Calculated properties

zinc(II) oxide [P4_2/mnm], (100) surface plane, 11.0 Å thick film; r2SCAN+D3(BJ); calculated smallest valence-to-conduction band gap at the same k-point: 1.412 eV; vs measured: bulk ZnO (wurtzite, P63mc): band gap 3.35 eV (300 K, direct)
tripotassium phosphide [P6_3/mmc]; GGA-PBEsol; calculated smallest valence-to-conduction band gap at the same k-point: 0.259 eV
In2SeS [P-3m1]; LDA (VWN); calculated smallest valence-to-conduction band gap at the same k-point: 0.332 eV
LiCuClBr [P3m1], (11-20) surface, 7.8 Å film; HSE; calculated smallest valence-to-conduction band gap at the same k-point: 4.112 eV
MgZnSSe [P3m1], (11-20) surface plane, 12.1 Å thick film; PBE0@PBE; calculated smallest valence-to-conduction band gap at the same k-point: 4.047 eV
Ba2HfO4 [I4/mmm], (001) surface plane, 6.8 Å thick film; HSE06@PBE; calculated smallest valence-to-conduction band gap at the same k-point: 3.929 eV
GeSb2Se4 [R3m]; HSE (remark: doubtful: the step to a band edge, which was taken from another method's bands, may not hold here); calculated smallest valence-to-conduction band gap at the same k-point: 0.289 eV
monoclinic gallia, (100) surface plane, 11.9 Å thick film; HSE06@PBE; calculated smallest valence-to-conduction band gap at the same k-point: 3.950 eV; vs measured: bulk Ga2O3 (β, C2/m): smallest direct gap 4.9 eV (ARPES)
SiHfO4 [P4/nbm], (100) surface plane, 5.0 Å thick film; r²SCAN; calculated smallest valence-to-conduction band gap at the same k-point: 5.136 eV
CdZnTe2, (11-20) film, about 9 Å thick ({110} on the underlying cubic axes); GGA-PBE; calculated smallest valence-to-conduction band gap at the same k-point: 1.642 eV
skippenite (Bi2Se2Te), two-dimensional crystal, 2 ML; HSE06@PBE; calculated smallest valence-to-conduction band gap at the same k-point: 1.161 eV; vs measured: bulk Bi2Se2Te (alloy, R-3m): band gap 0.25 eV (ARPES at 10-80 K)
tetragonal lead monoxide; PBE0@PBE; calculated smallest valence-to-conduction band gap at the same k-point: 3.911 eV; vs measured: smallest direct gap 2.84 eV (300 K, optical absorption)
Cs2NaScI6 [Fm-3m], (110) surface plane, 8.4 Å thick film; GGA-PBEsol; calculated smallest valence-to-conduction band gap at the same k-point: 2.492 eV; vs measured: bulk Cs2NaScI6 (Fm-3m): optical gap 3.1 eV (powder, diffuse reflectance)
Ga3PBi2 [Imm2], (100) surface plane, 4.2 Å thick film; GGA-PBEsol; calculated smallest valence-to-conduction band gap at the same k-point: 1.254 eV
wurtzite aluminium nitride; r²SCAN; calculated smallest valence-to-conduction band gap at the same k-point: 4.860 eV; vs measured: band gap 6.2 eV (adamantine, 300 K)
aluminium oxide [R3m]; r²SCAN; calculated smallest valence-to-conduction band gap at the same k-point: 4.744 eV; vs measured: Al2O3 (α (corundum), R-3c): band gap 9.0 eV (approximate value)
hexagonal lanthanum(III) oxide, (0001) surface plane, 18.6 Å thick film; RPBE+D3; calculated smallest valence-to-conduction band gap at the same k-point: 4.050 eV; vs measured: La2O3 (C-form, Ia-3): optical gap 5.6 eV (film, onset of strong absorption, UV absorption edge)
hafnium titanate [C2], (100) surface plane, 9.7 Å thick film; HSE; calculated smallest valence-to-conduction band gap at the same k-point: 4.687 eV
SrCa2F6, thin film exposing the (110) face, approx. thickness: 10 Å, orientation: {111} (parent cubic basis), substitution: Cl for outermost F; GGA-PBEsol; calculated smallest valence-to-conduction band gap at the same k-point: 5.334 eV
α-TiNBr [Pmmn], sheet, 2 layers; HSE; calculated smallest valence-to-conduction band gap at the same k-point: 1.546 eV
SnSb2Te4 [R-3m], two-dimensional crystal, 2 ML; HSEsol; calculated smallest valence-to-conduction band gap at the same k-point: 0.520 eV
sinoite (disilicon dinitride oxide), (110) surface plane, 18.9 Å thick film; HSE06@PBE; calculated smallest valence-to-conduction band gap at the same k-point: 5.483 eV
KAgTe [P4/nmm], (100) surface, 11.8 Å film; r2SCAN+D4; calculated smallest valence-to-conduction band gap at the same k-point: 1.283 eV
4H-zinc(II) sulfide, (10-10) surface plane, 6.7 Å thick film; GGA-PBE; calculated smallest valence-to-conduction band gap at the same k-point: 2.116 eV; vs measured: bulk ZnS (4H, P63mc): band gap 3.85 eV